DFT results

1. θ-Al2O3 (C2/m), point defect Au_Al (6-fold site), 1-in-12 replacement: HSE06 calculated E_gap (HOMO-LUMO) 3.080 eV
2. CsNa2Bi (P-3m1), Te substituting for Bi, 1 in 8: HSE06 calculated E_gap (HOMO-LUMO) 0.000 eV
3. Ti2HgBr4 (C2/m), neutral Ti vacancy, 28-atom cell: r²SCAN (remark: doubtful: a missing or small moment may come from starting with too little spin, or none) calculated E_gap (HOMO-LUMO) 0.098 eV
4. Sc2Ga2AlN5 (R3m), neutral point defect F_i, 40-atom supercell: LDA calculated E_gap (HOMO-LUMO) 0.000 eV
5. Cu6TaVTe8 (P-4m2), neutral point defect Te_Cu (site 1 of 3), 32-atom supercell: vdW-DF-C09 calculated E_gap (HOMO-LUMO) 0.000 eV
6. hexagonal GaTe: LDA calculated E_gap (HOMO-LUMO) 0.165 eV, calculated largest spacing between adjacent energy levels near the Fermi level 0.272 eV [experiment: GaTe (P63/mmc): smallest direct gap = 1.45 eV (film, optical transmission)]
7. MgMoF6 (P-31c): HISS calculated E_gap (HOMO-LUMO) 3.428 eV, highest spin magnetic moment among all atomic sites 1.312 μB
8. Rb2KInF6 (I4/m), point defect Pb_In, 1-in-4 replacement: GW (G0W0@r2SCAN) calculated E_gap (HOMO-LUMO) 3.559 eV
9. RbSnBi (P63mc), point defect Ga_Sn, 1-in-8 replacement: HSE06 calculated E_gap (HOMO-LUMO) 0.000 eV
10. Mo3Zn2N (P4132), O substituting for N, 1 in 4: LDA+U calculated E_gap (HOMO-LUMO) 0.000 eV
11. CsKSb3 (Fmmm), neutral point defect V_K, 30-atom supercell: rVV10 calculated E_gap (HOMO-LUMO) 0.000 eV
12. AgAlSnSe4 (Imma), point defect Br_Se (next to 1 Ag, 2 Al and 1 Sn), 1-in-16 replacement: GGA-PBEsol calculated E_gap (HOMO-LUMO) 0.000 eV
13. SnGe5Si8 (Cm), neutral point defect V_Ge (next to 4 Si), 42-atom supercell: HSE06 calculated E_gap (HOMO-LUMO) 0.000 eV
14. MgZn2CrN4 (Pmn21), Ga substituting for Zn, 1 in 8: LC-ωPBE calculated E_gap (HOMO-LUMO) 6.396 eV, net spin magnetic moment per cell 1 μB, highest spin magnetic moment among all atomic sites 0.874 μB
15. Ga4Al4As7Sb (Cm), neutral point defect V_As (site 3 of 7), 32-atom supercell: GGA-PBEsol calculated E_gap (HOMO-LUMO) 0.000 eV
16. cubic SnTe: HSE06 calculated E_gap (HOMO-LUMO) 0.131 eV
17. Ta2NbVO10 (Amm2), neutral point defect v_O (site 2 of 6), 28-atom supercell: r²SCAN calculated E_gap (HOMO-LUMO) 0.759 eV
18. In6Te2Se3S (P3m1), point defect Sn_In (site 6 of 6), 1-in-18 replacement: PBEsol+D3 calculated E_gap (HOMO-LUMO) 0.000 eV
19. Cd4Hg3S6Se (R3m), neutral S vacancy (site 6 of 6), 42-atom cell: TM calculated E_gap (HOMO-LUMO) 0.000 eV
20. Sc4C3 (I-43d), F substituting for C, 1 in 12: N12 calculated E_gap (HOMO-LUMO) 0.000 eV
21. InGaAs2 (C222), neutral point defect In_As (site 2 of 2), 24-atom supercell: HSE06 calculated E_gap (HOMO-LUMO) 0.000 eV, net spin magnetic moment per cell 0.000 μB, highest spin magnetic moment among all atomic sites 0.000 μB
22. HfTiS2Se2 (C2/m), P substituting for S, 1 in 12: r²SCAN calculated E_gap (HOMO-LUMO) 0.000 eV
23. SC16 GaAs, point defect Cd_Ga, 1-in-16 replacement: BEEF-vdW calculated E_gap (HOMO-LUMO) 0.000 eV
24. Mg4Zn4S7Se (Pm), neutral point defect V_Zn (site 3 of 4), 32-atom supercell: CAM-B3LYP calculated E_gap (HOMO-LUMO) 3.176 eV, net spin magnetic moment per cell 2 μB, highest spin magnetic moment among all atomic sites 0.463 μB
25. PtSe4, point defect Sb_Pt in a sheet, 1-in-4 replacement: r2SCAN+rVV10 calculated E_gap (HOMO-LUMO) 0.000 eV
26. Y4CSn2 (I4/mmm), Ga substituting for Sn, 1 in 10: HSE06 calculated E_gap (HOMO-LUMO) 0.000 eV
27. CsH4MnO2F4 (C2/c), neutral point defect V_H (site 2 of 2), 24-atom supercell: DD-RSH-CAM calculated E_gap (HOMO-LUMO) 7.272 eV, net spin magnetic moment per cell 7 μB, highest spin magnetic moment among all atomic sites 3.860 μB
28. Sn4PtS8Se2 (P3m1), point defect As_Se (next to 3 Pt), 1-in-6 replacement: TM calculated E_gap (HOMO-LUMO) 0.000 eV
29. Ga2Al4N3P3 (P3m1), In substituting for Ga (4-fold site), 1 in 8: r2SCANh+SOC calculated E_gap (HOMO-LUMO) 0.077 eV
30. RbO4Br (Pnma), neutral point defect V_Br, 48-atom supercell: MS0 calculated E_gap (HOMO-LUMO) 0.697 eV
31. ZnO (R3m), neutral point defect V_Zn (site 1 of 4), 32-atom supercell: DSH calculated E_gap (HOMO-LUMO) 1.655 eV, net spin magnetic moment per cell 2 μB, highest spin magnetic moment among all atomic sites 0.646 μB
32. CdHg5S2Te4 (P3m1), P substituting for Te (site 3 of 4), 1 in 12: vdW-DF2 calculated E_gap (HOMO-LUMO) 0.000 eV